First-principles data

At the HSEsol level, SnSi$_2$ (Cm, No. 8) shows a calculated band gap of 0.50 eV. According to r2SCAN+rVV10, β-PbO$_2$ has a calculated band gap of 0.00 eV. In the lab, it shows an optical gap of 1.7 eV (β). According to HSEsol, Mg$_3$O$_2$Se (P-3m1, No. 164) has a calculated band gap of 0.00 eV. According to PBE0@PBE, CdSnO3 (R32) has a calculated band gap of 2.75 eV. Experimentally, CdSnO3 (Pnma) has an optical gap of 3.0 eV (at an unstated temperature). At the GW (G₀W₀@PBE) level, WMoSe2Te2 (P3m1) (+2% biaxial strain in the (0001) plane) (remark: doubtful: the step to a band edge, which was taken from another method's bands, may not hold here) shows a calculated band gap of 0.84 eV. According to AM05, Ta (Fm-3m, No. 225) has a calculated band gap of 0.00 eV. Measurements on Ta (Im-3m) find a band gap of 0 eV (a metal, no gap). According to r²SCAN, LuGa$_2$AlS$_6$ (R3, No. 146) ((0001) in-plane biaxial strain of +4.5%) has a calculated band gap of 1.29 eV. At the PBE level, corundum-type In2O3 (R-3c) (+3% uniaxial strain along [0001], other dimensions held) shows a calculated band gap of 1.05 eV. In the lab, unstrained In2O3 (corundum type, R-3c) shows a band gap of 3.0 eV (approximate). According to rSCAN, GaAl (Pm-3m, No. 221) has a calculated band gap of 0.00 eV. At the PBE level, TiCrAlC (P3m1, No. 156) shows a calculated band gap of 0.00 eV. According to HSE06@PBE, CsH$_2$AsO$_4$ (P2$_1$/m, No. 11) ([100] axis strained uniaxially by -0.5%) has a calculated band gap of 5.71 eV. At the HSE06@PBE level, Au$_2$GaAlS$_4$ (I-4, No. 82) shows a calculated band gap of 1.19 eV.